Computed values

| Crystal | Space group | Method | Result | experiment |
|---|---|---|---|---|
| bobierrite (Mg₃(PO₄)₂·8H₂O) | - | r2SCAN+rVV10 shifted to the HSE06 gap | long-wavelength index of refraction 1.52; high-frequency dielectric constant 2.32; index of refraction at 589 nm 1.53; static electronic birefringence 0.036; Δn(589 nm) 0.037; Abbe number (ν_d) 90 | refractive index = 1.52 (bobierrite, at 589 nm) |
| alpha-NaVO3 | C2/c | r2SCAN shifted to the HSE06 gap | long-wavelength index of refraction 1.88; high-frequency dielectric constant 3.55; index of refraction at 589 nm 1.93; static electronic birefringence 0.129; Δn(589 nm) 0.129; Abbe number (ν_d) 24 | NaVO3 (β, metamunirite, Pnma): refractive index = 1.78 (at 589 nm, least principal value) |
| Hg3USe2Cl6 | C2/m | r2SCAN+rVV10 shifted to the HSE06 gap | long-wavelength index of refraction 2.11; high-frequency dielectric constant 4.44; index of refraction at 589 nm 2.19; static electronic birefringence 0.295; Δn(589 nm) 0.342; direct absorption edge (α = 1 μm⁻¹) 3.00 eV | - |
| monoclinic AgF₄Pd | P2₁/c | r2SCAN shifted to the HSE06 gap | long-wavelength index of refraction 2.47; high-frequency dielectric constant 6.12; index of refraction at 589 nm 2.52; static electronic birefringence 0.412; Δn(589 nm) 0.292; direct absorption edge (α = 1 μm⁻¹) 1.43 eV | - |
| triclinic F₆FeSn | P1̄ | r2SCAN+U shifted to the HSE06 gap | long-wavelength index of refraction 1.49; high-frequency dielectric constant 2.23; index of refraction at 589 nm 1.51; static electronic birefringence 0.010; Δn(589 nm) 0.013; direct absorption edge (α = 1 μm⁻¹) 3.86 eV | - |
| monoclinic BaO₆Se₂Zn | P2₁/c | r2SCAN shifted to the HSE06 gap | long-wavelength index of refraction 1.80; high-frequency dielectric constant 3.24; index of refraction at 589 nm 1.83; static electronic birefringence 0.059; Δn(589 nm) 0.062; Abbe number (ν_d) 39 | - |
| bazirite (BaO₉Si₃Zr) | - | r2SCAN shifted to the HSE06 gap | long-wavelength index of refraction 1.66; high-frequency dielectric constant 2.76; index of refraction at 589 nm 1.68; static electronic birefringence 0.000; Δn(589 nm) 0.001; Abbe number (ν_d) 60 | refractive index = 1.688 (bazirite, at 589 nm, along c, natural mineral) |
| monoclinic ClN₃Pa₂ | C2/m | r2SCAN+rVV10 shifted to the HSE06 gap | long-wavelength index of refraction 2.63; high-frequency dielectric constant 6.89; index of refraction at 589 nm 2.81; static electronic birefringence 0.263; Δn(589 nm) 0.320; Abbe number (ν_d) 10 | - |
| monoclinic AlFO₆P₂ | C2/c | r2SCAN shifted to the HSE06 gap | long-wavelength index of refraction 1.52; high-frequency dielectric constant 2.32; index of refraction at 589 nm 1.53; static electronic birefringence 0.033; Δn(589 nm) 0.035; Abbe number (ν_d) 92 | - |
| monoclinic CCl₂N₂Pb₂ | C2/m | r2SCAN shifted to the HSE06 gap | long-wavelength index of refraction 2.20; high-frequency dielectric constant 4.85; index of refraction at 589 nm 2.30; static electronic birefringence 0.411; Δn(589 nm) 0.475; Abbe number (ν_d) 16 | - |
| trigonal AcAlO₈V₂ | P3̄m1 | r2SCAN shifted to the HSE06 gap | long-wavelength index of refraction 1.95; high-frequency dielectric constant 3.81; index of refraction at 589 nm 2.00; static electronic birefringence 0.007; Δn(589 nm) 0.002; Abbe number (ν_d) 29 | - |
| Na4CrRh3S8 | R-3m | r2SCAN shifted to the HSE06 gap | long-wavelength index of refraction 2.81; high-frequency dielectric constant 7.91; index of refraction at 589 nm 3.20; static electronic birefringence 0.456; Δn(589 nm) 0.609; direct absorption edge (α = 1 μm⁻¹) 2.36 eV | - |
| Na2PbVBr6 | R3 | r2SCAN+U+rVV10 shifted to the HSE06 gap | long-wavelength index of refraction 1.94; high-frequency dielectric constant 3.75; index of refraction at 589 nm 2.00; static electronic birefringence 0.001; Δn(589 nm) 0.001; Abbe number (ν_d) 20 | - |
| rhombohedral AlLaO₃ | R3̄c | r2SCAN shifted to the HSE06 gap | long-wavelength index of refraction 2.02; high-frequency dielectric constant 4.09; index of refraction at 589 nm 2.05; static electronic birefringence 0.012; Δn(589 nm) 0.012; Abbe number (ν_d) 46 | refractive index = 2 (at 1240 nm, spectroscopic ellipsometry), electronic permittivity = 4.51 (perovskite, single crystal, FTIR reflectivity with factorized TO-LO fit) |
| S2ICl | P-1 | r2SCAN+rVV10 shifted to the HSE06 gap | long-wavelength index of refraction 2.39; high-frequency dielectric constant 5.70; index of refraction at 589 nm 2.74; static electronic birefringence 0.382; Δn(589 nm) 0.561; direct absorption edge (α = 1 μm⁻¹) 2.23 eV | - |
| monoclinic AgCl₅KLa | C2/c | r2SCAN+rVV10 shifted to the HSE06 gap | long-wavelength index of refraction 1.72; high-frequency dielectric constant 2.95; index of refraction at 589 nm 1.75; static electronic birefringence 0.037; Δn(589 nm) 0.042; Abbe number (ν_d) 34 | - |
| monoclinic C₆H₂N₁₀O₁₀ | P2₁/c | r2SCAN+rVV10 shifted to the HSE06 gap | long-wavelength index of refraction 1.78; high-frequency dielectric constant 3.17; index of refraction at 589 nm 1.83; static electronic birefringence 0.161; Δn(589 nm) 0.196; Abbe number (ν_d) 20 | - |
| tetragonal FeGe₂O₈Pa | I4̄m2 | r2SCAN+U shifted to the HSE06 gap | long-wavelength index of refraction 2.07; high-frequency dielectric constant 4.28; index of refraction at 589 nm 2.14; static electronic birefringence 0.028; Δn(589 nm) 0.022; Abbe number (ν_d) 19 | - |
| cubic Cl₇Cs₂P | Fm3̄m | r2SCAN+rVV10 shifted to the HSE06 gap | long-wavelength index of refraction 2.10; high-frequency dielectric constant 4.42; index of refraction at 589 nm 2.56; direct absorption edge (α = 1 μm⁻¹) 2.35 eV; computed absorption onset energy minus bandgap 0.47 eV; direct absorption edge (α = 10 μm⁻¹) 2.47 eV | - |
| rhombohedral AlAsSZn | R3m | r2SCAN shifted to the HSE06 gap | long-wavelength index of refraction 2.56; high-frequency dielectric constant 6.53; index of refraction at 589 nm 2.72; static electronic birefringence 0.004; Δn(589 nm) 0.004; direct absorption edge (α = 1 μm⁻¹) 2.86 eV | - |
| rhombohedral Eu₂Re₆S₁₁ | R3̄c | r2SCAN shifted to the HSE06 gap | long-wavelength index of refraction 3.05; high-frequency dielectric constant 9.31; index of refraction at 589 nm 3.48; static electronic birefringence 0.091; Δn(589 nm) 0.146; direct absorption edge (α = 1 μm⁻¹) 2.20 eV | - |
| triclinic KNiH₉C₂O₁₀ | P1̄ | r2SCAN+U shifted to the HSE06 gap | long-wavelength index of refraction 1.55; high-frequency dielectric constant 2.41; index of refraction at 589 nm 1.56; static electronic birefringence 0.143; Δn(589 nm) 0.149; Abbe number (ν_d) 71 | - |
| monoclinic HgS₈Sb₄ | C2/c | r2SCAN+rVV10 shifted to the HSE06 gap | long-wavelength index of refraction 3.21; high-frequency dielectric constant 10.3; index of refraction at 589 nm 3.88; static electronic birefringence 0.387; Δn(589 nm) 0.690; direct absorption edge (α = 1 μm⁻¹) 2.09 eV | electronic permittivity = 7 (livingstonite, 295 K) |
| BaMgSi | Pnma | r2SCAN shifted to the HSE06 gap | long-wavelength index of refraction 4.53; high-frequency dielectric constant 20.5; index of refraction at 589 nm 4.07; static electronic birefringence 0.417; Δn(589 nm) 0.518; direct absorption edge (α = 1 μm⁻¹) 0.41 eV | - |